Calculated properties

KFeO2 (Cc) / r2SCAN+U / bulk modulus K 61 GPa
Ti5Fe2GeC5 (P4/mmm, no. 123) / DFT-PBEsol / volume per atom 10.4 Å3/atom
cubic GeV4S8, double counting: fixed, bands: r2scan, kelvin: 600 / r2SCAN+DMFT at 600 K with a fixed double counting, paramagnetic / band gap of the paramagnetic state from DMFT 0.0 eV / largest screened local moment along one axis from paramagnetic DMFT 1.01 Bohr magnetons / largest equal-time local moment ⟨m_z²⟩^(1/2) from dynamical mean-field theory (DMFT) 2.01 Bohr magnetons; vs lab value: GeV4S8 (F-43m): band gap 0.3 eV (single crystal, dc resistivity)
BaCoO2 (C2, no. 5) / DFT-r2SCAN / ρ_calc 5.73 g/cm³ / energy relative to competing phases 21 meV atom⁻¹ / cohesive energy E_c 5.11 eV/atom
Cd7Fe23O40 (P1, no. 1) / r2SCAN+U / volume per atom 11.6 Å3/atom
Ba5Zr2P3 (Imma, no. 74) / DFT-r2SCAN (remark: the magnetic order is undecided) / total magnetic moment per atom 0.00 μB per atom
TiMoN2 (P6_3/mmc, no. 194) / DFT-r2SCAN / shear modulus G 198 GPa / modulus of elasticity in tension 494 GPa
Sr4ZnO5 (C2/m, no. 12) / DFT-r2SCAN / volume per atom 16.1 Å3/atom
MoSbS4 (P2_1/c, no. 14) / r2SCAN+rVV10 / ρ_calc 4.25 g/cm³ / energy relative to competing phases 46 meV atom⁻¹ / cohesive energy E_c 4.10 eV/atom
Bi2Se2S (Pnma), (301) surface / r2SCAN+rVV10 / specific surface energy 0.33 J m⁻²
half-Heusler LiMgAs(110) surface / DFT-r2SCAN / specific surface energy 0.75 J m⁻²
SbBr2Cl9(001) surface (P-1, no. 2) / r2SCAN+rVV10 / specific surface energy 0.14 J m⁻²
MgCN2 (R-3m), (01-12) surface / DFT-r2SCAN / specific surface energy 0.55 J m⁻²
MnZnAl2 (I4/mmm) / DFT-r2SCAN / computed bandgap 0.00 eV
LiNiH3 (Pm-3m) / DFT-r2SCAN / volume per atom 6.6 Å3/atom
HfW2 (P6_3/mmc, no. 194), NSP calculation / DFT-r2SCAN / volume per atom 18.2 Å3/atom; vs lab value: HfW2 (Fd-3m): volume 18.08 Å³/atom (diffraction)
Sc4Zr5S9 (P-6m2, no. 187), reaction: anode_Li / the RPA on a reaction (on r2SCAN's orbitals, with some energies from r2SCAN+rVV10) (remark: from its rivals) / average discharge voltage to a 0.05 V cutoff vs. Li metal (RPA) 0.39 V
Ca2Cu3Mn3Ti2Tc6O24 (R-3, no. 148) / r2SCAN+U / computed bandgap 0.20 eV
NiAs-type titanium arsenide / DFT-r2SCAN / total magnetic moment per atom 0.00 μB per atom
ScIrS3 (P-1, no. 2) / r2SCAN+rVV10 / volume per atom 19.1 Å3/atom
CoPd5Pb2Bi2Se4 (P2/m, no. 10) / DFT-r2SCAN / volume per atom 21.3 Å3/atom
RuIrO5 (Pmn2_1, no. 31) / r2SCAN+rVV10 / formation energy per atom -0.94 eV/atom
BaCrO3 (P4/mbm) / DFT-r2SCAN (remark: not an altermagnet) / current spin polarization along the optimal direction 0.00 % / largest altermagnetic splitting between spin-up and spin-down bands 0.00 eV / average altermagnetic (AM) splitting of opposite-spin bands 0.000 eV
Mn2Rh4SnGe (P4/mmm), (111) surface / DFT-r2SCAN / workfunction 4.20 eV
CaNb2S6 (P-1, no. 2) / DFT-r2SCAN / max. atomic moment 0.29 Bohr magnetons / magnetization 0.00 T / abs((N_↑ − N_↓)/(N_↑ + N_↓)) at E_F 0.00 % / lowest energy among non-FM spin configurations, referenced to FM -9 meV per magnetic atom
Co4Ga3 (I4/mmm, no. 139) / DFT-r2SCAN / formation energy per atom -0.13 eV/atom
Ga2TaTe5 (P-1, no. 2) / r2SCAN+rVV10 / ρ_calc 6.41 g/cm³ / energy relative to competing phases 51 meV atom⁻¹ / cohesive energy E_c 3.71 eV/atom / D(E_F) 0.25 per eV per atom
RbKMnV2O7 (P4_2/mnm, no. 136) / r2SCAN+U / current spin polarization along the optimal direction 0.00 % / largest altermagnetic splitting between spin-up and spin-down bands 0.00 eV / average altermagnetic (AM) splitting of opposite-spin bands 0.000 eV / energy of the lowest non-altermagnetic order relative to the lowest altermagnetic order -0.1 meV per magnetic atom
MoMn4OsZn2C(001) surface (Pmmm, no. 47) / DFT-r2SCAN / specific surface energy 1.67 J m⁻²
NiFe2TaO6 (P1, no. 1) / r2SCAN+U / ρ_calc 6.94 g/cm³ / energy relative to competing phases 50 meV atom⁻¹
chalcopyrite CuGaSe2 (I-42d) / r2SCAN+rVV10 / ρ_calc 5.62 g/cm³ / energy relative to competing phases -39 meV atom⁻¹ / cohesive energy E_c 3.70 eV/atom; vs lab value: density 5.56 g/cm³ (chalcopyrite), cohesive energy 3.456 eV per atom (heat of atomization)
Sc2SnGe (Cmcm) / DFT-r2SCAN / total magnetic moment per atom 0.00 μB per atom